Calculated properties

1. Zn₅V₄ (I4/mmm), (001) biaxial strain, ε = -0.8%: DFT (PBEsol) density of states within about 0.2 eV of the Fermi level 0.708 states/eV per atom, energy relative to the unstrained cell 0.880 meV/atom, mean in-plane stress, positive in tension -0.903 GPa
2. Na2NiO2 (Immm), +1% uniaxial strain along [100]: PET-MAD-S 1.6 (machine-learned potential) (remark: without LO-TO splitting) highest zone-center phonon frequency 618 cm⁻¹
3. PdFe₄ (R3̄m): MACE-MPA-0 (machine-learned potential) volume 12.7 Å³ per atom
4. CdZn₂CuO₄ (Pm): SevenNet-0 (machine-learned potential) shear modulus (Hill average) 25.45 GPa, Young's modulus (Hill average) 71.20 GPa, Poisson's ratio (Hill average) 0.399, longitudinal speed of sound in a polycrystal 5.114 km/s, transverse speed of sound in a polycrystal 2.097 km/s, elastic Debye temperature 298.3 K
5. GeSi₂N₄ (Imma): r2SCAN meta-GGA hole mass (harmonic mean over directions) 0.693 m_e
6. HfSe₂, two-dimensional (2D) nanosheet, under an in-plane biaxial strain of +1.6%: DFT (PBEsol) ionization potential 5.62 eV
7. Nb₃Zr₂C₂N₃ (Cm), ε = +4.5% along [100], all other strain components zero: DFT (PBE) (remark: doubtful: it includes the strain energy of another functional's geometry) energy relative to the unstrained cell 3.045 meV/atom
8. MgHg2S2Se (P3m1): DFT (PBEsol) (remark: doubtful) shear modulus (Hill average) 13.90 GPa, Young's modulus (Hill average) 38.46 GPa, elastic constant C11 78.83 GPa, elastic constant C12 48.39 GPa, elastic constant C13 39.08 GPa, elastic constant C33 84.28 GPa
9. CoNi3Si8 (Cmmm), -2% uniaxial strain along [001]: CHGNet 0.3.0 (machine-learned potential) energy relative to the unstrained cell 0.727 meV/atom, uniaxial stress, positive in tension -0.902 GPa
10. Ni₅Pd (P6̄m2): SevenNet-l3i5 (machine-learned potential) elastic constant C44 58.86 GPa
11. Hg₄SSeTe₂ (Pmm2): DFT (PBE) (remark: doubtful) formation energy 0.00 eV per atom
12. SnO, two-dimensional (2D) nanosheet: SCAN ionization potential 5.65 eV
13. cubic PbZrO3 (Pm-3m): HSE06 hybrid DFT calculated smallest direct gap 3.469 eV
14. PtPdTe₄O₁₀ (P1̄): r2SCAN meta-GGA calculated band gap 0.70 eV
15. gamma-HMnO₂, under 4 GPa: WC largest spin moment on one atom 3.395 μB
16. Pb4SSe3 (Imma): SCAN hole mass (harmonic mean over directions) 0.112 m_e
17. Nb₃W₄Ta (Cmmm): WC density of states within about 0.2 eV of the Fermi level 0.684 states/eV per atom
18. SnGeSi₂O₈ (Pm), (001) biaxial strain, ε = +0.75%: r2SCAN+D3(BJ)-ATM volume 9.2 Å³ per atom
19. SiSn (Imm2), (001) plane strained biaxially by +2.4%, remaining dimensions unchanged: DFT-LDA energy relative to the unstrained cell 13.28 meV/atom, mean in-plane stress, positive in tension 3.258 GPa
20. wurtzite InAs (P6₃mc), (0001) biaxial strain, ε = +1.5%: DFT (PBE) volume 30.1 Å³ per atom [experiment: unstrained InAs (F-43m): volume = 27.79 Å³/atom (diffraction)]
21. VTe₂, two-dimensional (2D) nanosheet: MACE-MPA-0 (machine-learned potential) (remark: without LO-TO splitting) highest zone-center phonon frequency 256 cm⁻¹
22. Ti₂ScKO₆ (P4/mmm): optB88-vdW (remark: doubtful: it includes the strain energy of another functional's geometry) formation energy -3.12 eV per atom
23. alpha-Ti (P6₃/mmc): DFT-LDA lowest optical phonon at the zone centre (negative if imaginary) 114.0 cm⁻¹
24. FeScLa₂O₆ (R3̄), under 5 GPa: r2SCAN meta-GGA (remark: doubtful: the run may have ended in a false, metastable or unconverged electronic or spin state) net magnetic moment 0.30 μB per atom